DFT results

Crystal, Space group, Case, Method, Remark, Result, experimental value
silver(III) oxide, "Fdd2, #43", +1.5% uniaxial strain along [001], DD-RSH-CAM+SOC, -, calculated min. direct gap 2.524 eV, -
La2O3Y, "C2/m, #12", -, MACE-MPA-0 (machine-learned potential), -, V/N 15.9 Å³ per atom, -
ordered Sc0.375In0.375Ga0.25N, "P2/m, #10", +2.4% biaxial strain in the (010) plane, DFT (r2SCAN), -, calculated energy band gap 1.40 eV, -
Cl3Li6N, "P-3m1, #164", -, DFT-PBEsol, -, electron effective mass 0.47 m_e, -
L12 TiIr3, Pm-3m, +2% biaxial strain in the (111) plane, DFT-PBEsol, -, V/N 14.5 Å³ per atom, unstrained TiIr3 (Pm-3m): volume = 14.21 Å³/atom (diffraction)
Ba2HfO6Pt, "Fm-3m, #225", -, DFT (LDA), -, bulk modulus K 198 GPa, -
SrCaHf2N4, P4mm, +1.6% biaxial strain in the (001) plane, r2SCAN+D3(BJ), -, lowest zone-center optical phonon frequency (negative if imaginary) -76.52 cm^-1; ⟨ε_∞⟩ 6.040; polarization-averaged long-wavelength refractive index 2.458, -
Sr2ZrMnO6, Fm-3m, -, DFT-PBEsol, not the ground state, lowest zone-center optical phonon frequency (negative if imaginary) -99.20 cm^-1, -
CdPtSn, "F-43m, #216", -, hybrid DFT (HSE06), -, calculated energy band gap 0.00 eV, -
ordered Cd0.5Zn0.5S, "P3m1, #156", -, DFT-PBEsol, -, lowest zone-center optical phonon frequency (negative if imaginary) 52.05 cm^-1, -
AlGe2O7Sc, "C2, #5", -, DFT-PBEsol, -, VRH shear modulus G 38.81 GPa; aggregate Young's modulus Y (VRH) 107.3 GPa; polycrystalline Poisson's ratio ν (Hill average) 0.383; longitudinal acoustic velocity (polycrystalline average) 6.831 km s⁻¹; shear sound speed (polycrystalline) 2.974 km s⁻¹, -
ordered AlSi0.25Ge0.75P, "Cm, #8", -2% biaxial strain in the (001) plane, DFT-PBEsol, without LO-TO splitting, highest optical phonon frequency at Γ 452 cm^-1, -